| crystal | space group | system | theory | remark | result | experiment |
|---|---|---|---|---|---|---|
| LaSrAs2O8 | No. 82 | Pb(As) (site 1 of 2), site fraction 1/4 | r²SCAN | - | length of lattice vector a 5.325 Å; cell length c 12.00 Å; average distance from the dopant site to its 4 nearest neighbors 2.056 Å; relative change in mean atomic volume 4.280 % | - |
| B3PAsSb | No. 8 | - | r²SCAN | - | length of lattice vector a 11.38 Å; unit cell dimension b 3.426 Å; cell length c 4.865 Å | - |
| Mo2Ti | No. 164 | - | r²SCAN | - | length of lattice vector a 4.406 Å; cell length c 2.803 Å; mass density 8.447 g/cc; avg. NN distance rNN 2.693 Å; minimum interatomic distance 2.675 Å | - |
| ordered Mg0.5Hg0.5S | No. 166 | - | r²SCAN | - | length of lattice vector a 3.936 Å; cell length c 21.54 Å | - |
| Ir5TiMg2B2 | No. 127 | C(B), site fraction 1/8 | r²SCAN | - | length of lattice vector a 9.467 Å; cell length c 2.938 Å; average distance from the dopant site to its 6 nearest neighbors 2.155 Å; relative change in mean atomic volume -0.123 % | - |
| Pb2SBr2 | No. 63 | - | r²SCAN+rVV10 | - | length of lattice vector a 4.233 Å; unit cell dimension b 14.14 Å; cell length c 10.36 Å; mass density 6.496 g/cc; avg. NN distance rNN 2.890 Å; average interlayer spacing 7.068 Å | - |
| InZr3 | No. 139 | Ta(Zr) (site 1 of 2), site fraction 1/27 | r²SCAN | - | length of lattice vector a 4.361 Å; cell length c 9.410 Å; average distance from the dopant site to its 12 nearest neighbors 3.132 Å; relative change in mean atomic volume -0.723 % | - |
| A15 V3Ge | Pm-3n | La substituting for V, 1 in 24 | r²SCAN | - | length of lattice vector a 4.798 Å; average distance from the dopant site to its 14 nearest neighbors 2.921 Å; relative change in mean atomic volume 3.964 % | - |
| AlIn2Zr | No. 139 | - | r²SCAN | - | length of lattice vector a 4.139 Å; cell length c 9.634 Å; mass density 6.998 g/cc; avg. NN distance rNN 2.927 Å; minimum interatomic distance 2.927 Å | - |
| RhCr5 | No. 123 | Mn(Cr) (13-fold site), site fraction 1/20 | r²SCAN | doubtful | length of lattice vector a 2.977 Å; cell length c 9.006 Å; average distance from the dopant site to its 13 nearest neighbors 2.744 Å; relative change in mean atomic volume 0.587 % | - |
| Pd14MnTi | No. 123 | - | r²SCAN | - | length of lattice vector a 5.523 Å; cell length c 7.801 Å | - |
| SnGeSeTe | P3m1 | I substituting for Se (site 2 of 3), 1 in 9 | r²SCAN | - | length of lattice vector a 4.205 Å; cell length c 22.27 Å; average distance from the dopant site to its 6 nearest neighbors 3.242 Å; relative change in mean atomic volume 1.230 % | - |
| Ti2Sn | P63/mmc | Co substituting for Sn, 1 in 12 | r²SCAN | - | length of lattice vector a 4.699 Å; cell length c 5.630 Å; average distance from the dopant site to its 11 nearest neighbors 2.768 Å; relative change in mean atomic volume -1.097 % | - |
| orthorhombic TiLaO3 | - | - | r²SCAN | - | length of lattice vector a 5.600 Å; unit cell dimension b 7.888 Å; cell length c 5.562 Å | a = 5.644, b = 5.588, c = 7.901 Å (orthorhombic perovskite, GdFeO3-type, 8 K, Pbnm setting, high-resolution neutron powder diffraction, on the paper's own axes) |
| RbNbAsO5Cl | P4/nmm | - | r²SCAN | - | length of lattice vector a 6.685 Å; cell length c 7.774 Å | - |
| Sn2AlPd6 | No. 189 | Zn(Sn), doped with 8.33% zinc | r²SCAN | - | length of lattice vector a 7.143 Å; cell length c 3.267 Å; average distance from the dopant site to its 9 nearest neighbors 2.688 Å; relative change in mean atomic volume -1.517 % | - |
| V12SnGe3 | Pmmm | - | r²SCAN | - | length of lattice vector a 4.767 Å; unit cell dimension b 4.811 Å; cell length c 9.567 Å | - |
| aluminate sodalite Al6Cd4O12Te | - | Pb(Al), site fraction 1/12 | r²SCAN | - | length of lattice vector a 9.064 Å; average distance from the dopant site to its 4 nearest neighbors 2.160 Å; relative change in mean atomic volume 2.932 % | - |
| C15 Co2Nb | - | - | GGA-PBEsol | - | length of lattice vector a 6.651 Å | a = 6.777 Å (MgCu2 type) |
| Nb3In | Pm-3n | Al substituting for In, 1 in 8 | r²SCAN | - | length of lattice vector a 5.293 Å; average distance from the dopant site to its 12 nearest neighbors 2.885 Å; relative change in mean atomic volume -0.760 % | - |
| CaGe2O5 | P-1 | H substituting for O (site 1 of 5), 1 in 20 | r²SCAN | - | length of lattice vector a 5.455 Å; unit cell dimension b 5.578 Å; cell length c 6.917 Å; average distance from the dopant site to its 2 nearest neighbors 1.849 Å; relative change in mean atomic volume 1.649 % | - |
| In4SSeTe4 | No. 8 | - | r²SCAN+D3(BJ) | - | length of lattice vector a 19.78 Å; unit cell dimension b 4.094 Å; cell length c 7.278 Å; mass density 6.126 g/cc; avg. NN distance rNN 2.748 Å; cell angle beta (conventional cell) 96.10 ° | - |
| rock-salt ZrC | No. 225 | Cd(Zr), site fraction 1/16 | r²SCAN | - | length of lattice vector a 4.720 Å; average distance from the dopant site to its 6 nearest neighbors 2.460 Å; relative change in mean atomic volume 0.558 % | - |
| MgSbTe2Br | No. 12 | - | HSE | - | length of lattice vector a 14.37 Å; unit cell dimension b 4.123 Å; cell length c 10.89 Å; mass density 4.959 g/cc; avg. NN distance rNN 2.800 Å; cell angle beta (conventional cell) 93.05 ° | - |